Simulation summary

DFT-LDA run on B8P7N (P3m1) (remark: doubtful: it includes the strain energy of another functional's geometry) finished: energy of mixing from BN and BP in the P63mc structure = 171.6 meV/atom
rigid-ion Morse (force field) run on tetragonal germanium(IV) oxide, -1.5% biaxial strain in the (001) plane finished: volume = 9.2 Å³ per atom [expt.: unstrained GeO2 (P42/mnm): volume 9.23 Å³/atom (diffraction)]
DFT (r2SCAN) run on PdNiSi4 (P4/mmm, tetragonal), on the lattice of CoNiSi4 finished: density of states within about 0.2 eV of the Fermi level = 0.232 states/eV per atom, Drude plasma energy (mean over directions) = 4.636 eV, Drude plasma energy (in the basal plane) = 4.515 eV, Drude plasma energy (along c) = 4.867 eV, resistivity times mean free path, ρλ (mean over directions) = 17.74 10⁻¹⁶ Ω m², resistivity times mean free path, ρλ (in the basal plane) = 19.27 10⁻¹⁶ Ω m²
DFT (PBEsol) run on CaPd2Si2 (I4/mmm, tetragonal) finished: density of states within about 0.2 eV of the Fermi level = 0.529 states/eV per atom, shear modulus (Hill average) = 45.48 GPa, Young's modulus (Hill average) = 120.8 GPa, elastic constant C11 = 173.2 GPa, elastic constant C12 = 65.93 GPa, elastic constant C13 = 98.42 GPa